Relaxed structures from a DFT study of Au on Si's site in Si2CN4 (Aea2)

They can include metastable forms and reference structures, such as a clean host or a free molecule. Learned potentials proposed many of the starting structures, and made any amorphous part.

A periodic cell (AuC12N48Si23, charge +4, atomic moments summing to 0.7 μB), relaxed in r2SCAN with forces of up to 0.11 eV/Å left:
84
Lattice="10.9346 0 0 5.4673 -6.963 -7.2743 5.4673 6.963 -7.2743" pbc="T T T"
C 16.33 0.055 -14.231
C 19.223 0.082 -11.887
N 13.531 1.044 -11.879
N 18.9 1.234 -11.907
N 19.579 -1.075 -11.809
C 13.802 -0.074 -11.598
N 11.626 3.003 -11.366
N 14.112 -1.264 -11.316
Si 8.549 -4.153 -10.122
Si 15.215 -2.104 -10.071
N 11.176 -1.192 -9.764
Si 13.104 -4.159 -9.67
Si 16.917 2.911 -9.706
Si 8.741 4.155 -9.715
Si 14.135 4.158 -9.674
Si 10.534 -2.719 -9.646
Si 11.426 2.787 -9.64
C 11.078 0 -9.549
C 16.519 0.073 -9.395
N 16.714 1.245 -9.424
N 16.332 -1.143 -9.313
N 11.024 1.176 -9.309
N 14.148 -2.917 -8.996
N 11.587 -3.851 -8.912
N 8.977 -2.992 -8.941
N 12.918 3.197 -8.904
N 7.457 3.335 -8.927
N 10.219 3.803 -8.928
N 15.642 3.758 -8.93
Au 6.769 -5.105 -7.68
N 16.013 -4.047 -7.488
Si 8.775 -2.705 -7.264
Si 13.953 -2.636 -7.335
Si 7.601 2.873 -7.275
Si 15.776 4.045 -7.259
Si 11.41 -4.138 -7.226
Si 13.013 2.868 -7.22
Si 10.349 4.197 -7.238
N 8.318 -1.121 -6.954
C 8.178 0.074 -7.018
N 8.042 1.273 -7.019
N 5.241 5.704 -6.963
N 10.709 5.825 -7.008
C 13.69 0.089 -6.894
N 13.425 1.249 -6.94
N 10.996 -5.713 -6.836
N 13.984 -1.09 -6.785
N 15.606 -3.362 -6.586
N 7.7 -3.814 -6.502
N 12.951 -3.73 -6.529
N 10.29 -3.037 -6.507
N 6.06 3.119 -6.479
N 14.265 3.82 -6.505
N 8.767 3.914 -6.532
N 11.524 3.223 -6.433
Si 13.1 -4.094 -4.852
N 5.541 -1.368 -4.91
Si 8.628 4.051 -4.864
Si 14.11 4.27 -4.879
Si 7.71 -4.204 -4.831
Si 5.006 -2.935 -4.784
Si 10.366 -2.738 -4.809
C 5.548 -0.167 -4.772
Si 5.892 2.661 -4.823
Si 11.412 2.849 -4.729
N 5.559 1.025 -4.598
N 10.584 -1.115 -4.458
C 10.892 0.05 -4.493
N 11.213 1.21 -4.467
N 11.618 -3.689 -4.092
N 3.456 -3.19 -4.121
N 8.87 -3.232 -4.058
N 7.373 3.159 -4.087
N 12.933 3.301 -4.054
N 10.122 3.757 -4.051
N 4.547 3.486 -3.927
N 3.006 -1.105 -2.379
C 3.01 0.076 -2.306
N 8.313 -1.161 -2.172
C 8.24 0.041 -2.161
N 2.978 1.302 -2.099
N 8.191 1.254 -2.08
N 11.242 0.406 -1.4
C 10.965 -0.427 -0.542

A periodic cell (AuC12N48Si23, charge +1), relaxed in r2SCAN with forces of up to 0.11 eV/Å left:
84
Lattice="10.9346 0 0 5.4673 -6.963 -7.2743 5.4673 6.963 -7.2743" pbc="T T T"
C 16.37 0.006 -14.295
C 10.882 -0.162 -13.779
N 10.969 0.963 -13.283
N 13.672 -1.21 -11.971
N 19.276 -1.207 -11.879
C 19.109 -0.008 -11.886
C 13.66 -0.013 -11.831
N 18.93 1.184 -11.842
N 13.638 1.183 -11.641
Si 13.165 -4.161 -9.716
Si 7.647 -4.086 -9.71
Si 10.447 -2.809 -9.733
Si 15.826 -2.66 -9.741
Si 11.471 2.829 -9.698
Si 16.967 2.895 -9.712
Si 8.766 4.224 -9.714
Si 14.203 4.154 -9.682
N 15.912 -0.994 -9.555
C 10.904 0.022 -9.459
C 16.314 0.137 -9.49
N 10.76 -1.177 -9.435
N 11.034 1.221 -9.411
N 16.692 1.275 -9.367
N 11.655 -3.778 -8.967
N 17.15 -3.468 -9.047
N 8.953 -3.242 -8.986
N 14.366 -3.176 -8.966
N 7.533 3.296 -8.958
N 10.28 3.866 -8.967
N 12.997 3.153 -8.95
N 15.731 3.823 -8.946
Au 5.958 -4.6 -7.398
Si 11.481 -4.16 -7.299
Si 8.752 -2.823 -7.332
Si 14.204 -2.835 -7.295
Si 7.699 2.798 -7.317
Si 13.128 2.793 -7.276
Si 15.883 4.057 -7.261
Si 10.412 4.154 -7.271
N 8.103 1.163 -7.154
N 8.246 -1.246 -7.074
C 8.179 -0.038 -7.14
N 11.05 -5.76 -7.036
N 13.836 -1.223 -6.974
C 13.67 -0.028 -7.016
N 13.476 1.161 -7.001
N 5.309 5.681 -6.927
N 10.741 5.778 -6.947
N 7.777 -3.992 -6.513
N 12.989 -3.806 -6.54
N 10.261 -3.16 -6.542
N 15.722 -3.144 -6.534
N 6.178 3.092 -6.545
N 11.627 3.179 -6.526
N 14.369 3.729 -6.524
N 8.897 3.758 -6.547
Si 13.157 -4.138 -4.852
Si 4.986 -2.85 -4.851
Si 10.411 -2.78 -4.852
Si 6.023 2.78 -4.857
Si 14.222 4.136 -4.858
Si 8.718 4.15 -4.887
Si 7.736 -4.197 -4.786
Si 11.447 2.851 -4.841
N 10.775 -1.147 -4.67
N 5.343 -1.22 -4.604
C 5.484 -0.025 -4.607
C 10.885 0.053 -4.635
N 5.607 1.175 -4.543
N 10.988 1.252 -4.54
N 6.205 -3.792 -4.099
N 11.646 -3.731 -4.114
N 3.449 -3.16 -4.103
N 8.912 -3.145 -4.085
N 7.545 3.137 -4.12
N 13.018 3.118 -4.127
N 4.822 3.799 -4.136
N 10.253 3.889 -4.137
N 2.917 -1.053 -2.223
C 8.199 -0.004 -2.156
N 8.305 -1.203 -2.128
C 2.522 0.068 -2.06
N 8.097 1.198 -2.111
N 2.096 1.216 -1.869

A periodic cell (AuC12N48Si23, charge +1), relaxed in r2SCAN with forces of up to 0.10 eV/Å left:
84
Lattice="10.9346 0 0 5.4673 -6.963 -7.2743 5.4673 6.963 -7.2743" pbc="T T T"
C 16.382 0.001 -14.329
C 10.744 -0.107 -13.789
N 10.649 1.049 -13.362
N 13.735 -1.202 -11.979
N 19.311 -1.215 -11.896
C 13.668 -0.005 -11.875
C 19.078 -0.029 -11.872
N 18.825 1.147 -11.795
N 13.585 1.192 -11.72
Si 13.193 -4.157 -9.732
Si 7.696 -4.119 -9.726
Si 10.479 -2.813 -9.748
Si 15.875 -2.691 -9.737
Si 11.497 2.827 -9.723
Si 16.962 2.899 -9.723
Si 8.773 4.173 -9.729
Si 14.219 4.163 -9.704
N 10.815 -1.184 -9.462
N 16.016 -1.036 -9.504
C 10.945 0.016 -9.498
C 16.303 0.131 -9.481
N 11.065 1.216 -9.465
N 16.553 1.305 -9.393
N 17.188 -3.533 -9.061
N 11.686 -3.778 -8.979
N 8.984 -3.235 -9.008
N 14.401 -3.191 -8.967
N 13.025 3.147 -8.97
N 7.545 3.238 -8.972
N 10.294 3.833 -8.982
N 15.758 3.879 -8.962
Au 5.923 -4.563 -7.364
Si 8.773 -2.83 -7.355
Si 11.495 -4.167 -7.313
Si 14.197 -2.833 -7.302
Si 7.716 2.788 -7.322
Si 13.151 2.799 -7.293
Si 10.434 4.145 -7.294
Si 15.904 4.09 -7.273
N 11.034 -5.762 -7.067
N 8.265 -1.253 -7.088
C 8.188 -0.046 -7.13
N 8.099 1.154 -7.116
N 13.751 -1.233 -7.011
C 13.645 -0.029 -7.038
N 13.503 1.165 -7.009
N 10.777 5.769 -6.986
N 5.33 5.711 -6.873
N 7.752 -3.975 -6.559
N 10.281 -3.159 -6.56
N 15.74 -3.017 -6.552
N 6.199 3.123 -6.562
N 8.923 3.752 -6.56
N 13.013 -3.846 -6.55
N 11.652 3.181 -6.54
N 14.391 3.737 -6.545
Si 13.15 -4.17 -4.856
Si 10.426 -2.774 -4.874
Si 6.053 2.797 -4.877
Si 11.481 2.852 -4.854
Si 14.247 4.129 -4.872
Si 8.757 4.153 -4.898
Si 7.737 -4.17 -4.828
Si 4.97 -2.83 -4.847
N 10.78 -1.14 -4.679
C 10.902 0.058 -4.651
C 5.466 -0.009 -4.602
N 5.657 1.18 -4.596
N 11.014 1.256 -4.563
N 5.248 -1.194 -4.541
N 6.216 -3.762 -4.125
N 11.653 -3.713 -4.122
N 3.459 -3.228 -4.11
N 8.926 -3.147 -4.108
N 13.049 3.112 -4.143
N 7.571 3.154 -4.134
N 4.845 3.792 -4.149
N 10.289 3.887 -4.142
N 2.912 -1.129 -2.26
C 8.202 -0.004 -2.185
N 8.11 1.197 -2.153
N 8.291 -1.204 -2.146
C 2.605 0.026 -2.136
N 2.258 1.188 -1.958

A periodic cell (AuC12N48Si23, atomic moments summing to 0.8 μB), relaxed in r2SCAN with forces of up to 0.20 eV/Å left:
84
Lattice="10.9346 0 0 5.4673 -6.963 -7.2743 5.4673 6.963 -7.2743" pbc="T T T"
C 16.371 0.012 -14.334
C 10.891 -0.164 -13.768
N 10.942 0.946 -13.251
N 13.701 -1.214 -11.996
N 19.344 -1.215 -11.891
C 19.122 -0.027 -11.897
C 13.68 -0.018 -11.837
N 18.876 1.151 -11.844
N 13.649 1.172 -11.62
Si 15.853 -2.697 -9.757
Si 13.181 -4.158 -9.729
Si 7.669 -4.113 -9.726
Si 10.459 -2.828 -9.746
Si 11.512 2.816 -9.732
Si 16.984 2.892 -9.726
Si 14.227 4.147 -9.713
Si 8.788 4.17 -9.743
N 10.789 -1.189 -9.483
N 16.004 -1.035 -9.537
C 10.94 0.008 -9.498
C 16.343 0.117 -9.508
N 11.078 1.206 -9.444
N 16.661 1.275 -9.416
N 17.138 -3.57 -9.082
N 11.664 -3.8 -8.986
N 8.962 -3.243 -8.997
N 14.373 -3.162 -8.999
N 13.028 3.148 -8.965
N 7.561 3.245 -8.972
N 10.305 3.824 -8.993
N 15.756 3.84 -8.968
Au 5.887 -4.655 -7.423
Si 11.497 -4.148 -7.307
Si 8.772 -2.864 -7.324
Si 14.203 -2.841 -7.32
Si 7.717 2.773 -7.324
Si 13.163 2.793 -7.291
Si 10.435 4.147 -7.305
Si 15.922 4.081 -7.28
N 11.036 -5.752 -7.057
N 8.252 -1.273 -7.079
C 8.193 -0.066 -7.138
N 8.123 1.138 -7.145
N 13.771 -1.235 -7.013
C 13.652 -0.035 -7.044
N 13.51 1.161 -7.01
N 5.402 5.684 -6.962
N 10.753 5.78 -7.005
N 13.022 -3.851 -6.56
N 10.312 -3.118 -6.566
N 15.717 -3.133 -6.568
N 6.192 3.072 -6.562
N 8.922 3.75 -6.573
N 14.398 3.743 -6.551
N 7.809 -4.025 -6.517
N 11.656 3.191 -6.549
Si 13.165 -4.165 -4.872
Si 4.995 -2.871 -4.888
Si 10.444 -2.772 -4.877
Si 6.048 2.767 -4.875
Si 11.476 2.861 -4.866
Si 8.734 4.145 -4.912
Si 14.248 4.122 -4.882
Si 7.764 -4.208 -4.816
N 5.306 -1.228 -4.613
N 10.774 -1.134 -4.624
C 5.491 -0.04 -4.622
C 10.904 0.063 -4.631
N 5.657 1.155 -4.559
N 11.02 1.262 -4.572
N 10.271 3.891 -4.166
N 6.233 -3.782 -4.129
N 11.67 -3.721 -4.125
N 3.478 -3.225 -4.125
N 8.949 -3.157 -4.11
N 7.569 3.127 -4.137
N 13.036 3.13 -4.144
N 4.836 3.768 -4.147
N 2.95 -1.126 -2.271
N 8.321 -1.208 -2.157
C 2.615 0.023 -2.156
C 8.225 -0.007 -2.185
N 8.126 1.194 -2.143
N 2.243 1.178 -1.992

A periodic cell (AuC12N48Si23, charge -1), relaxed in r2SCAN with forces of up to 0.16 eV/Å left:
84
Lattice="10.9346 0 0 5.4673 -6.963 -7.2743 5.4673 6.963 -7.2743" pbc="T T T"
C 16.464 0.016 -14.328
C 13.654 0.097 -11.951
N 13.288 1.247 -12.044
N 19.246 -1.193 -11.882
C 19.163 0.011 -11.89
N 14.011 -1.053 -11.821
N 19.072 1.211 -11.827
Si 7.81 -4.25 -9.777
Si 13.176 -4.13 -9.717
Si 15.988 -2.983 -9.67
Si 10.445 -2.777 -9.712
Si 16.945 2.696 -9.678
Si 11.467 2.884 -9.687
Si 14.238 4.139 -9.688
Si 8.689 4.129 -9.614
N 10.814 -1.147 -9.479
C 10.96 0.048 -9.499
N 11.108 1.245 -9.468
C 16.52 -0.16 -9.402
N 16.586 1.052 -9.423
N 16.459 -1.366 -9.325
N 17.167 -4.141 -9.23
N 8.93 -3.172 -8.984
N 11.673 -3.73 -8.947
N 14.443 -3.269 -8.923
N 7.519 3.082 -8.906
N 12.987 3.214 -8.94
N 15.736 3.696 -8.945
N 10.239 3.81 -8.91
N 15.365 -5.889 -7.421
Si 11.488 -4.115 -7.275
Si 14.198 -2.793 -7.264
Si 8.78 -2.741 -7.323
N 13.604 -1.193 -7.259
Si 13.154 2.825 -7.272
Si 15.893 4.147 -7.292
C 15.798 6.912 -7.258
Au 5.924 -4.532 -7.172
N 8.632 -1.055 -7.204
C 13.588 0.006 -7.157
Si 7.7 2.848 -7.213
Si 10.437 4.173 -7.246
N 11.102 -5.748 -7.056
C 8.344 0.096 -7.029
N 13.559 1.207 -7.02
N 10.898 5.778 -6.994
N 16.203 5.78 -7.016
N 8.083 1.257 -6.804
N 14.378 3.796 -6.55
N 12.982 -3.77 -6.5
N 7.547 -3.529 -6.5
N 10.273 -3.156 -6.525
N 6.187 3.239 -6.508
N 11.636 3.164 -6.524
N 8.905 3.88 -6.51
N 15.613 -2.9 -6.376
Si 7.62 -4.013 -4.882
Si 14.229 4.164 -4.883
Si 13.165 -4.138 -4.828
Si 10.431 -2.861 -4.832
Si 11.51 2.788 -4.845
Si 6.046 2.901 -4.84
Si 8.801 4.247 -4.826
Si 4.866 -2.673 -4.747
N 11.126 1.147 -4.658
C 10.987 -0.048 -4.618
N 5.704 1.271 -4.602
N 10.848 -1.247 -4.527
C 5.422 0.109 -4.474
N 5.134 -1.05 -4.286
N 13.073 3.118 -4.175
N 11.618 -3.881 -4.084
N 6.144 -3.636 -4.058
N 8.912 -3.2 -4.079
N 7.546 3.319 -4.09
N 4.812 3.849 -4.114
N 10.299 3.784 -4.107
N 3.371 -3.141 -4.004
N 7.902 1.153 -2.402
C 8.197 -0.008 -2.286
N 2.993 1.145 -2.334
C 2.877 -0.047 -2.179
N 8.472 -1.179 -2.144
N 2.776 -1.236 -1.967

A periodic cell (AuC12N48Si23, charge -2, atomic moments summing to 0.8 μB), relaxed in r2SCAN with forces of up to 0.19 eV/Å left:
84
Lattice="10.9346 0 0 5.4673 -6.963 -7.2743 5.4673 6.963 -7.2743" pbc="T T T"
C 16.432 0.061 -14.339
N 19.332 -1.185 -11.955
C 19.163 0.009 -11.924
N 13.947 -1.109 -11.844
C 13.673 0.069 -11.818
N 18.973 1.194 -11.818
N 13.401 1.24 -11.723
Si 7.765 -4.212 -9.761
Si 13.186 -4.123 -9.71
Si 15.969 -2.954 -9.661
Si 10.437 -2.782 -9.72
Si 16.964 2.726 -9.708
Si 11.474 2.895 -9.73
Si 8.717 4.133 -9.658
Si 14.254 4.152 -9.691
N 10.742 -1.129 -9.515
C 16.497 -0.115 -9.455
C 10.928 0.063 -9.519
N 16.602 1.093 -9.462
N 11.101 1.256 -9.472
N 16.395 -1.313 -9.398
N 17.15 -4.042 -9.171
N 11.681 -3.71 -8.959
N 8.937 -3.188 -8.979
N 12.987 3.231 -8.957
N 15.747 3.69 -8.955
N 14.432 -3.244 -8.937
N 7.537 3.101 -8.935
N 10.255 3.818 -8.927
N 13.42 -1.187 -7.416
N 15.318 -6.072 -7.252
Si 11.523 -4.072 -7.278
Si 8.764 -2.842 -7.295
Si 14.222 -2.722 -7.279
Si 7.73 2.796 -7.253
Si 13.146 2.826 -7.29
Si 15.935 4.073 -7.287
Si 10.422 4.197 -7.264
Au 5.999 -4.817 -7.151
C 13.465 0.003 -7.241
N 11.111 -5.706 -7.05
N 8.403 -1.189 -7.085
C 15.842 6.764 -7.134
C 8.302 0.007 -7.044
N 13.489 1.199 -7.033
N 10.816 5.826 -7.025
N 8.221 1.212 -6.94
N 5.425 5.658 -6.947
N 14.404 3.746 -6.561
N 7.671 -3.822 -6.508
N 13.026 -3.755 -6.513
N 10.318 -3.096 -6.537
N 15.643 -2.661 -6.459
N 6.2 3.092 -6.528
N 11.645 3.227 -6.533
N 8.901 3.848 -6.522
Si 7.657 -4.076 -4.859
Si 11.518 2.839 -4.853
Si 14.259 4.149 -4.901
Si 13.175 -4.131 -4.849
Si 10.437 -2.809 -4.843
Si 4.89 -2.658 -4.833
Si 6.061 2.834 -4.841
Si 8.794 4.215 -4.838
N 11.139 1.196 -4.671
C 10.994 0.002 -4.622
N 10.848 -1.194 -4.521
N 5.721 1.222 -4.543
C 5.453 0.059 -4.378
N 5.188 -1.096 -4.151
N 13.069 3.163 -4.167
N 11.634 -3.819 -4.102
N 6.152 -3.652 -4.109
N 8.919 -3.15 -4.09
N 7.561 3.26 -4.103
N 4.834 3.814 -4.125
N 10.297 3.801 -4.112
N 3.414 -3.177 -4.041
N 2.907 1.157 -2.363
N 7.918 1.158 -2.333
C 2.839 -0.039 -2.225
C 8.227 0 -2.226
N 8.514 -1.169 -2.096
N 2.78 -1.236 -2.041

A periodic cell (AuC12N48Si23, charge +1), relaxed in r2SCAN:
84
Lattice="10.9346 0 0 5.4673 -6.963 -7.2743 5.4673 6.963 -7.2743" pbc="T T T"
C 16.379 -0.005 -14.332
C 10.777 -0.115 -13.754
N 10.727 1.031 -13.294
N 13.725 -1.203 -11.988
N 19.327 -1.209 -11.871
C 13.67 -0.006 -11.87
C 19.077 -0.027 -11.88
N 18.808 1.147 -11.833
N 13.6 1.19 -11.7
Si 7.688 -4.128 -9.729
Si 13.193 -4.143 -9.728
Si 10.467 -2.818 -9.746
Si 15.873 -2.686 -9.741
Si 11.501 2.823 -9.722
Si 16.95 2.91 -9.728
Si 8.769 4.16 -9.732
Si 14.216 4.18 -9.704
N 10.801 -1.19 -9.454
N 16.075 -1.041 -9.499
C 10.956 0.007 -9.493
C 16.311 0.137 -9.49
N 11.104 1.204 -9.464
N 16.515 1.321 -9.415
N 17.164 -3.57 -9.075
N 11.677 -3.784 -8.982
N 8.969 -3.236 -9.007
N 14.387 -3.151 -8.973
N 7.536 3.232 -8.975
N 13.021 3.168 -8.967
N 10.286 3.815 -8.982
N 15.754 3.896 -8.961
Au 5.928 -4.582 -7.361
Si 8.766 -2.836 -7.354
Si 11.497 -4.172 -7.316
Si 14.198 -2.814 -7.302
Si 7.702 2.782 -7.325
Si 13.149 2.815 -7.293
Si 10.421 4.137 -7.296
Si 15.901 4.096 -7.27
N 11.069 -5.773 -7.063
N 8.258 -1.263 -7.073
C 8.17 -0.057 -7.133
N 8.069 1.142 -7.138
N 13.783 -1.213 -6.979
C 13.662 -0.012 -7.029
N 13.502 1.18 -7.021
N 10.739 5.768 -6.998
N 5.334 5.711 -6.866
N 7.762 -3.994 -6.55
N 13.01 -3.826 -6.555
N 10.274 -3.173 -6.564
N 15.739 -3.026 -6.553
N 6.188 3.116 -6.561
N 8.913 3.738 -6.561
N 11.646 3.184 -6.541
N 14.386 3.753 -6.542
Si 13.145 -4.163 -4.863
Si 10.42 -2.77 -4.882
Si 6.049 2.791 -4.875
Si 11.475 2.855 -4.855
Si 14.243 4.133 -4.868
Si 8.747 4.15 -4.902
Si 7.741 -4.176 -4.817
Si 4.972 -2.836 -4.847
N 10.761 -1.132 -4.724
C 10.897 0.063 -4.665
C 5.469 -0.017 -4.6
N 5.671 1.17 -4.592
N 11.02 1.258 -4.551
N 5.241 -1.2 -4.541
N 6.219 -3.764 -4.122
N 11.651 -3.7 -4.126
N 3.462 -3.238 -4.112
N 8.925 -3.143 -4.106
N 13.042 3.117 -4.144
N 7.565 3.154 -4.131
N 4.839 3.785 -4.146
N 10.28 3.892 -4.146
N 2.924 -1.138 -2.269
N 8.288 -1.184 -2.166
C 8.217 0.018 -2.185
C 2.615 0.016 -2.144
N 8.146 1.221 -2.132
N 2.269 1.177 -1.967

A periodic cell (AuC24N96Si47, charge -1), relaxed in r2SCAN with forces of up to 0.16 eV/Å left:
168
Lattice="0 -13.9259 0 0 0 -14.5487 10.9346 -6.963 -7.2743" pbc="T T T"
N 10.901 -8.243 -21.481
N 10.142 -16.968 -21.072
C 10.851 -7.145 -20.952
N 10.833 -19.977 -20.41
Si 7.632 -18.095 -19.409
Si 10.376 -16.785 -19.42
Si 8.749 -9.788 -19.405
C 8.135 -6.986 -19.159
C 10.882 -13.965 -19.091
N 8.408 -8.161 -19.143
N 7.833 -5.822 -19.114
N 10.658 -15.145 -19.038
N 7.526 -10.753 -18.659
N 10.261 -10.16 -18.664
N 8.879 -17.2 -18.627
Si 8.717 -16.775 -16.981
Si 7.685 -11.117 -16.985
Si 4.946 -9.785 -16.969
Si 10.414 -9.774 -16.994
Si 5.976 -4.137 -16.976
C 10.932 -20.874 -16.762
C 8.191 -13.945 -16.766
N 10.783 -8.147 -16.75
N 8.318 -15.143 -16.745
N 8.058 -12.745 -16.73
N 5.309 -8.155 -16.7
C 5.446 -6.957 -16.737
N 5.578 -5.759 -16.714
N 7.492 -17.724 -16.22
N 10.238 -17.105 -16.232
N 6.178 -10.75 -16.231
N 3.448 -10.182 -16.231
N 8.902 -10.143 -16.236
N 4.767 -3.16 -16.227
Si 10.386 -16.734 -14.563
Au 0.358 -11.69 -14.635
Si 8.743 -9.773 -14.562
Si 2.206 -4.243 -14.557
Si 7.646 -18.065 -14.547
Si 4.903 -16.741 -14.549
Si 6.024 -11.098 -14.549
Si 3.264 -9.899 -14.534
N 5.23 -15.104 -14.268
N 10.733 -15.098 -14.303
C 5.435 -13.915 -14.304
C 10.903 -13.906 -14.322
N 5.643 -12.727 -14.28
N 2.771 -8.282 -14.269
N 8.345 -8.152 -14.307
C 2.69 -7.079 -14.327
C 8.178 -6.958 -14.316
N 2.609 -5.869 -14.33
N 8.008 -5.766 -14.263
N 6.136 -17.69 -13.801
N 8.872 -17.1 -13.813
N 2.311 -11.061 -13.781
N 7.549 -10.76 -13.807
N 4.849 -10.077 -13.822
N 10.258 -10.103 -13.804
N 0.68 -3.907 -13.81
N 3.4 -3.234 -13.807
Si 8.714 -16.726 -12.14
Si 2.231 -11.188 -12.109
Si 7.687 -11.086 -12.122
Si 4.939 -9.766 -12.135
Si 10.408 -9.743 -12.127
Si 0.529 -4.207 -12.12
Si 5.977 -4.124 -12.128
Si 3.232 -2.828 -12.143
C 10.924 -20.846 -11.898
N 2.817 -15.14 -11.915
N 8.305 -15.104 -11.9
C 8.185 -13.906 -11.893
N 10.781 -8.118 -11.868
C 5.446 -6.941 -11.875
C 2.708 -13.946 -11.761
N 8.06 -12.708 -11.827
N 5.292 -8.135 -11.834
N 0.16 -5.812 -11.788
N 5.598 -5.744 -11.85
N 2.601 -12.764 -11.54
N 7.495 -17.695 -11.386
N 10.23 -17.05 -11.39
N 0.715 -10.718 -11.386
N 6.172 -10.721 -11.384
N 3.441 -10.155 -11.376
N 8.896 -10.105 -11.375
N 2.044 -3.82 -11.378
N 4.758 -3.15 -11.388
Si 7.641 -18.044 -9.706
Si 4.909 -16.716 -9.714
Si 10.369 -16.719 -9.691
Si 0.535 -11.093 -9.724
Si 6.013 -11.082 -9.711
Si 3.269 -9.779 -9.715
Si 8.747 -9.753 -9.693
Si 2.199 -4.146 -9.697
N 5.26 -15.087 -9.46
C 5.462 -13.899 -9.477
C 10.871 -13.895 -9.468
C 2.743 -6.955 -9.453
C 8.186 -6.938 -9.461
N 10.692 -15.081 -9.437
N 0.141 -12.717 -9.425
N 5.663 -12.712 -9.434
N 2.902 -8.148 -9.445
N 8.361 -8.131 -9.43
N 2.588 -5.759 -9.394
N 8.009 -5.747 -9.434
N 6.123 -17.682 -8.964
N 8.844 -17.08 -8.968
N 2.043 -10.729 -8.952
N 7.526 -10.726 -8.954
N 4.788 -10.129 -8.956
N 0.687 -3.776 -8.95
N 3.4 -3.151 -8.958
N 10.264 -10.104 -8.947
Si 8.668 -16.728 -7.279
Si 2.194 -11.079 -7.279
Si 7.676 -11.103 -7.281
Si 4.942 -9.767 -7.284
Si 10.434 -9.824 -7.256
Si 0.526 -4.13 -7.276
Si 5.956 -4.128 -7.29
Si 3.244 -2.794 -7.281
N 8.114 -15.127 -7.096
C 8.087 -13.925 -7.078
C 5.417 -6.943 -7.063
N 5.514 -5.743 -7.061
N 2.848 -15.101 -7.017
C 2.706 -13.903 -7.042
N 2.561 -12.708 -7.003
N 8.04 -12.719 -7.003
N 5.311 -8.143 -7.006
N 0.135 -5.749 -7.005
N 7.467 -17.745 -6.538
N 0.682 -10.71 -6.529
N 6.163 -10.729 -6.532
N 8.898 -10.152 -6.529
N 3.429 -10.124 -6.536
N 2.041 -3.776 -6.529
N 4.758 -3.14 -6.53
Si 6.008 -11.089 -4.856
Si 3.281 -9.765 -4.86
Si 2.192 -4.129 -4.852
Si 4.917 -16.722 -4.85
Si 0.524 -11.059 -4.847
N 5.262 -15.092 -4.579
C 5.443 -13.902 -4.618
N 0.128 -12.687 -4.597
N 5.615 -12.71 -4.596
N 2.898 -8.141 -4.592
C 2.729 -6.948 -4.62
N 2.555 -5.756 -4.588
N 6.131 -17.679 -4.097
N 2.067 -10.742 -4.135
N 4.798 -10.114 -4.109
N 0.683 -3.755 -4.103
N 3.406 -3.166 -4.1
Si 2.205 -11.096 -2.449
Si 0.524 -4.133 -2.429
Si 3.244 -2.824 -2.418
C 2.694 -13.939 -2.204
N 2.524 -12.748 -2.208
N 0.102 -5.737 -2.17
N 2.851 -15.134 -2.142
N 0.686 -10.723 -1.802
N 2.049 -3.828 -1.679
